Computed values

| Compound | Symmetry | System | lab value | Functional | Result |
|---|---|---|---|---|---|
| MnFeO3 | #161 | external pressure of 3 GPa | MnFeO3 (bixbyite, Ia-3) at ambient pressure: density = 5.032 g/cm³ (X-ray) | PBEsol | length of lattice vector a 4.926 Å; unit-cell parameter c 13.34 Å; density ρ 5.644 g/cm3; mean nearest-neighbour distance 1.907 Å; shortest bond length from O to its first coordination sphere 1.895 Å; distance from O to its farthest first-shell neighbor 2.103 Å |
| KScSn2O6 | #38 | external pressure of 10 GPa | - | r2SCAN | length of lattice vector a 7.920 Å; cell length b 5.531 Å; unit-cell parameter c 5.702 Å; density ρ 5.551 g/cm3; mean nearest-neighbour distance 2.064 Å; average distance from the Sn site to its 6 nearest neighbors 2.007 Å |
| HfTi2Ta3N6 | Pmm2 | - | - | PBE | length of lattice vector a 3.104 Å; cell length b 4.378 Å; unit-cell parameter c 9.349 Å; density ρ 11.78 g/cm3; mean nearest-neighbour distance 2.174 Å |
| YScIn2N4 | Pmmm | +3% uniaxial strain along [001] | - | PBEsol | length of lattice vector a 3.275 Å; cell length b 4.659 Å; unit-cell parameter c 6.782 Å; density ρ 6.733 g/cm3; mean nearest-neighbour distance 2.314 Å; shortest bond length from N to its first coordination sphere 2.290 Å |
| HfZr2N3 | P2/m | - | - | PBE | length of lattice vector a 5.605 Å; cell length b 3.228 Å; unit-cell parameter c 7.927 Å; density ρ 9.330 g/cm3; mean nearest-neighbour distance 2.273 Å; angle between the a and c axes of the conventional cell 90.09 deg |
| Nd2O3 | #164 | (0001)-plane biaxial strain: +1.5% | unstrained Nd2O3 (P-3m1): density = 7.24 g/cm³; unstrained Nd2O3 (hexagonal La2O3 type, P-3m1): a = 3.831, c = 5.991 Å (299 K) | PBEsol | length of lattice vector a 3.809 Å; unit-cell parameter c 5.869 Å; density ρ 7.575 g/cm3; mean nearest-neighbour distance 2.357 Å; shortest bond length from O to its first coordination sphere 2.289 Å; distance from O to its farthest first-shell neighbor 2.627 Å |
| InGaO3 | #155 | - | - | PBE | length of lattice vector a 5.345 Å; unit-cell parameter c 14.12 Å; density ρ 6.631 g/cm3; mean nearest-neighbour distance 2.057 Å |
| β-SbO2 | - | uniaxial [001] strain of +1.6% | SbO2 (C2/c): a = 12.057, b = 4.835, c = 5.384 Å (single crystal, single-crystal X-ray diffraction, on the paper's own axes); unstrained SbO2 (phase not stated): density = 6.47 g/cm³ (297 K) | PBEsol | length of lattice vector a 12.03 Å; cell length b 4.845 Å; unit-cell parameter c 5.483 Å; density ρ 6.591 g/cm3; mean nearest-neighbour distance 2.008 Å; shortest bond length from Sb to its first coordination sphere 1.990 Å |